Simulation summary

Ti2MoAl in P4/mmm | HSE06 (remark: without LO-TO splitting) | highest phonon wavenumber at q = 0 (without LO–TO splitting): 321 cm^-1
MgHfF6 in R-3 | PET-MAD-S 1.6 (machine-learned potential) (remark: without LO-TO splitting) | highest phonon wavenumber at q = 0 (without LO–TO splitting): 649 cm^-1
hexagonal GeSb4Te7, +0.75% uniaxial strain along [11-20] | r2SCAN+rVV10 (remark: without LO-TO splitting) | highest phonon wavenumber at q = 0 (without LO–TO splitting): 174 cm^-1
SrZn2F6 in C2/m, +2.4% biaxial strain in the (001) plane | r2SCAN (remark: without LO-TO splitting) | highest phonon wavenumber at q = 0 (without LO–TO splitting): 471 cm^-1
Ag2Ga2SSe3 in C2, -0.8% biaxial strain in the (001) plane | SevenNet-0 (machine-learned potential) (remark: without LO-TO splitting) | highest phonon wavenumber at q = 0 (without LO–TO splitting): 295 cm^-1
NaO3 in P2_1, +1% uniaxial strain along [001], other dimensions held | r2SCAN (remark: doubtful: the differences between the cells may be largely numerical noise or rounding; without LO-TO splitting) | highest phonon wavenumber at q = 0 (without LO–TO splitting): 1082 cm^-1
InCrO2 in R-3m, +1.5% biaxial strain in the (11-20) plane | PBEsol (remark: without LO-TO splitting) | highest phonon wavenumber at q = 0 (without LO–TO splitting): 493 cm^-1
HfZrMoCu in F-43m | r2SCAN (remark: without LO-TO splitting) | highest phonon wavenumber at q = 0 (without LO–TO splitting): 195 cm^-1
Ba2ZnO3 in Pnma, on the lattice of Sr2ZnO3 | r2SCAN (remark: without LO-TO splitting) | highest phonon wavenumber at q = 0 (without LO–TO splitting): 567 cm^-1
ordered HfSn0.5Ge0.5O4 in C222 | PBEsol (remark: without LO-TO splitting) | highest phonon wavenumber at q = 0 (without LO–TO splitting): 815 cm^-1
ZnTe in F-43m, +6.75% shear strain between [001] and [110] | r2SCAN (remark: without LO-TO splitting) | highest phonon wavenumber at q = 0 (without LO–TO splitting): 182 cm^-1 [expt.: unstrained ZnTe (zinc blende, F-43m): highest zone-centre phonon = 177 cm⁻¹ (single crystal, 300 K, off-resonance Raman)]
BaCdGa3 in I-4m2 | PET-MAD-S 1.6 (machine-learned potential) (remark: without LO-TO splitting) | highest phonon wavenumber at q = 0 (without LO–TO splitting): 184 cm^-1
ordered Cd0.6Hg0.4S0.4Te0.6 in Imm2 | Stillinger-Weber (force field) (remark: without LO-TO splitting) | highest phonon wavenumber at q = 0 (without LO–TO splitting): 350 cm^-1
MgHg2Zn3S6 in P3m1, at 1 GPa | PBEsol (remark: without LO-TO splitting) | highest phonon wavenumber at q = 0 (without LO–TO splitting): 388 cm^-1
MgMo2S4 in Fd-3m | PBEsol (remark: without LO-TO splitting) | highest phonon wavenumber at q = 0 (without LO–TO splitting): 436 cm^-1
HfTaZn in Ima2 | PBEsol (remark: without LO-TO splitting) | highest phonon wavenumber at q = 0 (without LO–TO splitting): 298 cm^-1
Cs2AlH5 in P4/mmm | HSE06 (remark: without LO-TO splitting) | highest phonon wavenumber at q = 0 (without LO–TO splitting): 1511 cm^-1
CsKPdO2 in C2/m, on the lattice of KRbPdO2 | MACE-MPA-0 (machine-learned potential) (remark: without LO-TO splitting) | highest phonon wavenumber at q = 0 (without LO–TO splitting): 443 cm^-1
ThO2 in Fm-3m, at 9 GPa | r2SCAN (remark: without LO-TO splitting) | highest phonon wavenumber at q = 0 (without LO–TO splitting): 479 cm^-1 [expt.: ThO2 (Fm-3m): highest zone-centre phonon = 466 cm⁻¹ (by Raman spectroscopy, on a single crystal)]
RuIn3 in P4_2/mnm, +0.8% uniaxial strain along [110] | PBEsol (remark: without LO-TO splitting) | highest phonon wavenumber at q = 0 (without LO–TO splitting): 248 cm^-1
Ni5Al3 in Cmmm, +1% biaxial strain in the (010) plane | PBEsol (remark: without LO-TO splitting) | highest phonon wavenumber at q = 0 (without LO–TO splitting): 394 cm^-1
3R-MoSe2, -2% uniaxial strain along [11-20] | GFN1-xTB (tight binding) (remark: doubtful: it relaxed to a cell whose proportions differ from the given one's by over 8%; without LO-TO splitting) | highest phonon wavenumber at q = 0 (without LO–TO splitting): 293 cm^-1 [expt.: MoSe2 (2H, P63/mmc): highest zone-centre phonon = 353 cm⁻¹ (few layers, film, 2 layers, 300 K, confocal Raman)]
Al8NP7 in P-4m2, at 3 GPa | PBEsol (remark: without LO-TO splitting) | highest phonon wavenumber at q = 0 (without LO–TO splitting): 566 cm^-1
ordered BiSeI0.5Br0.5 in Pm, +0.8% uniaxial strain along [001] | MACE-MPA-0+D3(BJ) (machine-learned potential) (remark: without LO-TO splitting) | highest phonon wavenumber at q = 0 (without LO–TO splitting): 176 cm^-1